{"formula": "BaCeGd11Cu3O24(10-1) surface", "sg": "P1, triclinic", "xc": "r2SCAN", "remark": "may be polar", "surface energy σ [J/m²]": 0.99}
{"formula": "scandium chromite (ScCrO3)", "sg": "R3c, rhombohedral", "xc": "HSE06", "maximum local magnetic moment [Bohr magnetons]": 2.42, "net magnetization [T]": 0.00, "energy advantage of parallel spin alignment over the best alternative arrangement [meV per magnetic atom]": -6, "observed": "ScCrO3 (Pnma): ordered moment 2.7 μB (for Cr, at 1.5 K, by neutron diffraction, on a powder)"}
{"formula": "KGdHfO4", "sg": "P-42_1m, tetragonal", "xc": "r2SCAN", "formation energy per atom [eV atom⁻¹]": -3.34}
{"formula": "Na5TlCo2Hf2V6O24", "sg": "C2", "xc": "r2SCAN", "theoretical density [g cm⁻³]": 4.68}
{"formula": "hafnium (Hf)", "sg": "Amm2, orthorhombic", "xc": "r2SCAN", "⟨γ⟩_Wulff [J/m²]": 1.68, "fraction of the Wulff shape covered by the predominant {hkl} family [%]": 33, "particle flatness (Wulff model)": 1.43, "elongation of the Wulff polyhedron": 1.04, "ECS sphericity": 0.90, "formation energy of a 5 nm nanoparticle [eV atom⁻¹]": 0.416}
{"formula": "Sc3Zn3N", "sg": "Fd-3m, cubic", "xc": "HSE06", "calculated band-gap energy [eV]": 0.00}
{"formula": "CoOs2Au2Al4", "sg": "I4mm, tetragonal", "xc": "r2SCAN", "theoretical density [g cm⁻³]": 12.41, "decomposition energy (negative if stable) [meV atom⁻¹]": 21, "atomisation energy per atom [eV atom⁻¹]": 5.10, "DOS at the Fermi level [per eV per atom]": 0.42}
{"formula": "Na3Ge5TaO14(10-11) surface", "sg": "P321, trigonal", "case": "alternative termination", "xc": "r2SCAN", "remark": "may be polar", "surface energy σ [J/m²]": 1.16}
{"formula": "gadolinium oxide (Gd2O3)", "sg": "R-3c, rhombohedral", "xc": "r2SCAN", "bulk elastic modulus [GPa]": 137, "observed": "Gd2O3 (Ia-3): bulk modulus 134 GPa (powder, equation of state)"}
{"formula": "KH4B5C2O8", "sg": "Pma2, orthorhombic", "xc": "HSE06", "calculated band-gap energy [eV]": 3.98}
{"formula": "NaTeO3F(012) surface", "sg": "P2_1/c, monoclinic", "xc": "r2SCAN+rVV10", "surface energy σ [J/m²]": 0.51}
{"formula": "Rh5AgSn2", "sg": "P4/mmm, tetragonal", "xc": "r2SCAN", "average volume per atom [Å3/atom]": 15.6}